DFT results

compound & space group & system & functional & result & lab value \\
\hline
LaHfSbO6 & P312 & +0.5% biaxial strain in the (11-20) plane & PBEsol0 & calculated minimum vertical band gap 5.854 eV; median of the optical transition energies 11.41 eV & - \\
Zr3TiSe8 & P-43m & - & DFT-LDA & calculated minimum vertical band gap 0.244 eV & - \\
C30H36Br2N2O4 & P-1 & under an applied pressure of 0.5 GPa & HSE06+D3(BJ) & calculated minimum vertical band gap 2.605 eV & - \\
magnesium chromium nitride Mg3CrN4 & C2/m & - & HSE06 hybrid DFT & calculated minimum vertical band gap 2.569 eV & - \\
MgCd2Zn2O5 & P1 & -3% biaxial strain in the (001) plane, other dimensions held & vdW-DF & calculated minimum vertical band gap 0.821 eV & - \\
ordered MoTe1.75Se0.25 & Cm & under biaxial strain of -2.4% in the (100) plane & rev-vdW-DF2 & calculated minimum vertical band gap 0.800 eV & - \\
germanium carbide (GeC) & R3m & keeping the SiC lattice & HSE06 hybrid DFT & calculated minimum vertical band gap 4.706 eV & - \\
Li3VO4 & I-42m & - & HSE06 hybrid DFT & calculated minimum vertical band gap 5.760 eV & Li3VO4 (Pmn21): optical gap = 3.87 eV (single crystal, UV-visible transmission edge) \\
CsKNa2Mg4As4 & I4mm & - & HSE06 hybrid DFT & calculated minimum vertical band gap 1.510 eV & - \\
Ba3SiS4O & R3m & under an applied pressure of 1 GPa & DD-PBE0 & calculated minimum vertical band gap 4.504 eV & - \\
HgScAlSe2Te2 & C2 & keeping the HgAlGaSe2Te2 lattice & GW (G₀W₀@r²SCAN) & calculated minimum vertical band gap 2.142 eV & - \\
zinc orthovanadate (Zn3V2O8) & C2/m & - & DFT (PBEsol) & calculated minimum vertical band gap 2.787 eV & Zn3V2O8 (Cmce): band gap = 2.96 eV (powder, UV-vis absorption edge with integrating sphere) \\
strontium peroxide (SrO2) & C2/c & +2.25% shear, axes [010] and [001] & DFT (PBEsol) & calculated minimum vertical band gap 3.229 eV & - \\
tetragonal potassium niobate & - & +5.4% shear, axes [110] and [001] & WC & calculated minimum vertical band gap 3.008 eV & - \\
lonsdaleite (carbon) & - & - & DFT (PBEsol) & calculated minimum vertical band gap 4.914 eV & C (diamond): smallest direct gap = 7.3 eV (E0' transition) \\
indium gallium arsenide InGa6As7 & R3m & - & evGW0@r²SCAN & calculated minimum vertical band gap 1.168 eV & - \\
cesium dichlorobromide (CsBrCl2) & P63/mmc & (0001) in-plane biaxial strain of +3%, no out-of-plane cell relaxation & HSE06 hybrid DFT & calculated minimum vertical band gap 4.002 eV & - \\
copper gold sulfide Cu3AuS2 & R32 & under uniaxial strain of +4.5% in the [0001] direction & GW (G₀W₀@r²SCAN) & calculated minimum vertical band gap 1.699 eV & - \\
Pb3ZnSe2Te2 & R-3m & - & TASK & calculated minimum vertical band gap 1.338 eV & - \\
InAlB2P4 & I-42m & - & DFT-LDA & calculated minimum vertical band gap 0.648 eV & - \\
Mg3Hg2STe4 & R3m & +3% uniaxial strain along [1-100], other dimensions held & SOGGA11-X & calculated minimum vertical band gap 2.789 eV & - \\
PbGeSi4N8 & I-4 & - & RS-DDH & calculated minimum vertical band gap 3.727 eV & - \\
C5H14ClN3 & P21/c & under an applied pressure of 4 GPa & DSH & calculated minimum vertical band gap 7.934 eV & - \\
magnesium hexafluorozirconate (MgZrF6) & P4/mmm & - & HSE06 hybrid DFT & calculated minimum vertical band gap 2.296 eV & - \\